With rev-vdW-DF2, we obtain for H2NiO2 (P-3m1) a maximum site-projected spin moment of 1.587 μ_B. As measured, H2NiO2 (P-3m1) has an ordered moment of 2 μB (beta, brucite type, powder, for Ni, neutron diffraction).

With r2SCAN meta-GGA, we obtain for a (010)-oriented surface of Ni3Sn3Bi (Cm) (10.2 Å film) a WF of 4.47 eV.